{"compound": "trimagnesium diphosphide(11-20) surface", "space_group": "P-3m1, trigonal", "system": "6.2 Å slab", "method": "DFT-PBEsol", "electron affinity (EA) [eV]": 3.99}
{"compound": "ordered Ga0.5Al0.5N", "space_group": "R-3m, rhombohedral", "system": "neutral Ga antisite on the Al site, supercell of 32 atoms", "method": "DFT-PBEsol", "avg. 1NN radial relaxation around the defect (+ outward, − inward) [Å]": 0.034, "largest displacement of a host atom [Å]": 0.034}
{"compound": "RbMnSb", "space_group": "P4/nmm, tetragonal", "system": "at a (001) biaxial strain of -1.5%, indices referred to the ordered structure's axes", "method": "DFT-PBEsol", "largest on-site spin moment [Bohr magnetons]": 3.729, "observed": "unstrained RbMnSb (P4/nmm): ordered moment = 4.22 μB (for Mn, at 9.9 K, by neutron diffraction)"}
{"compound": "Mn2CoNiAl2Si2", "space_group": "P-4m2, tetragonal", "method": "DFT-PBE", "near-Fermi-level density of states (DOS, window half-width ≈ 0.4 eV) [states/eV per atom]": 0.448, "MnCoAlSi–MnNiAlSi mixing energy (F-43m endmembers as reference) [meV atom⁻¹]": -22.62}
{"compound": "Mg2Zn4S3Te3", "space_group": "Cm", "method": "vdW-DF-C09", "computed E_gap [eV]": 0.81}
{"compound": "Sc5AlN6", "space_group": "P2/m", "system": "C substituting for N (site 2 of 4), 1 in 12", "method": "DFT-r2SCAN", "unit-cell edge length a [Å]": 5.460, "b lattice parameter [Å]": 3.148, "c lattice constant [Å]": 7.736, "avg. dopant–NN distance (6 neighbors) [Å]": 2.259, "ΔV_atom/V_atom [%]": 1.025}
{"compound": "ordered Mg0.75Zn0.25O", "space_group": "Cmmm, orthorhombic", "system": "neutral Zn vacancy, 32-atom supercell, elemental reference states", "method": "DFT-PBEsol", "ΔEf [eV]": 5.28}
{"compound": "α-calcium difluoride", "system": "neutral F vacancy, F-rich environment, 24 atoms per supercell", "method": "DFT (LDA)", "ΔEf [eV]": 7.11}
{"compound": "In2SeS", "space_group": "R3m", "method": "PBE+D3(BJ)", "directional harmonic mean hole mass ⟨1/mh*⟩⁻¹ [m₀]": 0.170}
{"compound": "ZrF2", "system": "sheet", "method": "PET-MAD-S 1.6+D3(BJ) (machine-learned potential)", "highest Γ-point phonon frequency of the simulation cell [cm-1]": 493.5}
{"compound": "LuVAs2Cl2", "space_group": "Pm", "system": "sheet, 1 layer", "method": "PBE+D3(BJ)", "computed E_gap [eV]": 0.49}
{"compound": "Hf2TaNbC4", "space_group": "C2/m, monoclinic", "method": "DFT-PBE", "near-Fermi-level density of states (DOS, window half-width ≈ 0.4 eV) [states/eV per atom]": 0.294}
{"compound": "Ir2NiSi6", "space_group": "C2/m", "method": "DFT-PBEsol", "unit-cell edge length a [Å]": 5.563, "b lattice parameter [Å]": 5.563, "c lattice constant [Å]": 8.870}
{"compound": "ordered NiGe0.5Si0.5(110) surface", "space_group": "Pmm2, orthorhombic", "system": "4.5 Å slab", "method": "DFT-PBE", "computed E_gap [eV]": 0.00}
{"compound": "ordered Ga1.5Al0.5O3", "space_group": "R3, rhombohedral", "system": "Zn on the Ga site (site 1 of 3), substitution level 1/12", "method": "AM05", "total magnetic moment per cell [Bohr magnetons]": 1, "largest on-site spin moment [Bohr magnetons]": 0.098}
{"compound": "chalcopyrite BeSnAs2", "method": "HSEsol", "computed largest gap near EF [eV]": 1.310, "computed gap between the highest occupied and lowest unoccupied levels [eV]": 1.310}
{"compound": "CoAgAs2", "space_group": "P-3m1, trigonal", "method": "DFT-PBE", "near-Fermi-level density of states (DOS, window half-width ≈ 0.2 eV) [states/eV per atom]": 0.683, "average electron speed at the Fermi level [10⁵ m/s]": 3.942}
{"compound": "Sb2SeTe2", "space_group": "Cm, monoclinic", "system": "isolated sheet, 1-layer", "method": "rev-vdW-DF2", "mean NN distance [Å]": 2.947, "z_max − z_min of the atomic positions [Å]": 7.384, "unit-cell edge length a [Å]": 4.197, "b lattice parameter [Å]": 7.266}
{"compound": "ZrTiS2Se2", "space_group": "P3m1, trigonal", "system": "Br on the S site (next to 3 Ti), substitution level 1/8", "method": "DFT-PBE", "remark": "doubtful: it includes the strain energy of another functional's geometry", "substitution energy E_sub [eV]": -0.29}
{"compound": "defect stannite ZnIn2Se4", "space_group": "I-42m", "method": "HSE06@PBE", "computed E_gap [eV]": 1.68, "observed": "ZnIn2Se4 (I-42m): band gap = 1.82 eV (film, 293 K, optical absorption)"}
{"compound": "platinum", "system": "substitutional Pd impurity, substitution level 1/27", "method": "LAK", "remark": "doubtful", "near-Fermi-level density of states (DOS, window half-width ≈ 0.4 eV) [states/eV per atom]": 1.514}
{"compound": "Fe2CoNi3B6", "space_group": "Amm2", "method": "PW91", "near-Fermi-level density of states (DOS, window half-width ≈ 0.4 eV) [states/eV per atom]": 0.442, "spin polarization ratio near the Fermi energy [%]": -8.08, "largest on-site spin moment [Bohr magnetons]": 1.184}
{"compound": "Mo3Sb7", "space_group": "Im-3m", "system": "As substituting for Sb (4-fold site), 3.57% As", "method": "DFT (LDA)", "remark": "doubtful", "near-Fermi-level density of states (DOS, window half-width ≈ 0.4 eV) [states/eV per atom]": 0.713}
{"compound": "K3ZnH5", "space_group": "I4/mcm", "system": "Ba substituting for K (10-fold site), 1 in 12", "method": "DFT-PBEsol", "remark": "doubtful", "total magnetic moment per cell [Bohr magnetons]": 0.333, "largest on-site spin moment [Bohr magnetons]": 0.022}